With DFT (PBEsol), we obtain for V₂TiMoO₈ in #71 a volume of 10 Å³ per atom.
Calculations on Nb₂Co₂Cu in #127 with HSEsol yield a volume of 13 Å³ per atom.
With r2SCAN meta-GGA, we obtain for CdZn₄S₂Se₃ in #44 a volume of 23 Å³ per atom.
With MACE-MPA-0 (machine-learned potential), we obtain for ZrIr₆Al₅ in #65 a volume of 14 Å³ per atom.
Calculations on LaSc₂Ga₂ in #69 with r2SCAN meta-GGA yield a volume of 24 Å³ per atom.
Calculations on Rb2KCoH6 in Fm-3m with r2SCAN meta-GGA yield a volume of 15 Å³ per atom.
With DFT (PBEsol), we obtain for SrCa₃FePtO₈ in #38 a volume of 12 Å³ per atom.
Calculations on Li3MgW2Pd18 in I4mm with MACE-MPA-0 (machine-learned potential) yield a volume of 15 Å³ per atom.
With PET-MAD-S 1.6+D3(BJ) (machine-learned potential), we obtain for W₄MoS₆Te₄ in #8 a volume of 21 Å³ per atom.
Calculations on Cu₃Sn in #194 with MACE-MPA-0 (machine-learned potential) yield a volume of 15 Å³ per atom. Experimentally, Cu3Sn (Cmcm) has a volume of 14.29 Å³/atom (293 K, diffraction).
Calculations on Ca3Sn in P63/mmc with r2SCAN+D3(BJ) yield a volume of 30 Å³ per atom.
With DFT (PBEsol), we obtain for VRuGa in #107 a volume of 13 Å³ per atom.
Calculations on Au₃In₄Sn₂ in #119 with r2SCAN meta-GGA yield a volume of 24 Å³ per atom.
With DFT (PBEsol), we obtain for Ca4ZnCdN4 in Cmmm a volume of 16 Å³ per atom.
With r2SCAN+D3(BJ), we obtain for Ga₂Te₅ in #12 a volume of 32 Å³ per atom.
Calculations on Mg₈Sn₂Se₅STe₄ in #6 with r2SCAN meta-GGA yield a volume of 24 Å³ per atom.
With DFT (PBEsol), we obtain for Fe₅PtPdNi₃ in #99 a volume of 12 Å³ per atom.
Calculations on ZrV2Ga4 in I4/mmm with DFT (PBEsol) yield a volume of 15 Å³ per atom.
With DFT (PBEsol), we obtain for W₂MoCrN₄ in #189 a volume of 9 Å³ per atom.
Calculations on MgHf2S4 in C2/m with PET-OMat-S (machine-learned potential) yield a volume of 20 Å³ per atom.
Calculations on Au₇In₆Sb₂ in #164 with DFT (PBEsol) yield a volume of 23 Å³ per atom.
Calculations on hcp Cu with optB88-vdW yield a volume of 12 Å³ per atom. In experiments on Cu (Fm-3m), the volume is 11.49 Å³/atom (180 K, diffraction).
Calculations on LiCuAg₂ZrSe₄ in #111 with TM yield a volume of 24 Å³ per atom.
With r2SCAN meta-GGA, we obtain for Cs₂RbMg₁₂As₉ in #65 a volume of 27 Å³ per atom.
With vdW-DF3-opt2, we obtain for MgGa8 in I4/mmm a volume of 18 Å³ per atom.
With r2SCAN meta-GGA, we obtain for ordered ScSe₀.₈S₀.₂ in #71 a volume of 20 Å³ per atom.
Calculations on CsRbSc2S4 in Pm with r2SCAN meta-GGA yield a volume of 25 Å³ per atom.
Calculations on CsMgTlTe₂ in #12 with r2SCAN meta-GGA yield a volume of 41 Å³ per atom.
With PET-OMat-S (machine-learned potential), we obtain for Mn₂ZnC in #166 a volume of 11 Å³ per atom.
Calculations on CaMg₆Y₂ in #191 with MACE-MPA-0 (machine-learned potential) yield a volume of 27 Å³ per atom.
Calculations on NbV3O10 in Pm with HSE06+D3 yield a volume of 12 Å³ per atom.
Calculations on Pb₂Cd₂Sn₄Te₃S₅ in #8 with DFT (PBEsol) yield a volume of 27 Å³ per atom.